DFT results

Ge2As2Te5 (P-3m1, No. 164), +1.2% (0001) biaxial strain by rVV10 -> volume 29.4 Å³ per atom
TiWO5 (Cc) by vdW-DF -> volume 12.0 Å³ per atom
ordered AlP0.25As0.75 (Pmm2, No. 25), +1% (001) biaxial strain by DFT-PBEsol -> volume 22.5 Å³ per atom
InAl5N3P3 (P3m1, No. 156) by DFT-PBE -> volume 16.0 Å³ per atom
In2Al2PAs3 (Cm, No. 8), under uniaxial strain of -1.6% in the [010] direction by PET-OMAD-S (machine-learned potential) -> volume 24.5 Å³ per atom
wurtzite indium nitride by PW91 -> volume 15.9 Å³ per atom [measured: volume 15.39 Å³/atom (diffraction)]
niobium titanium tantalum silicide NbTi2TaSi4 (Pmmm, No. 47), at p = 16 GPa by DFT-r2SCAN -> volume 13.9 Å³ per atom
lead titanium tin oxide Pb2TiSnO6 (Pmm2, No. 25), at p = 4 GPa by DFT-PBEsol -> volume 12.8 Å³ per atom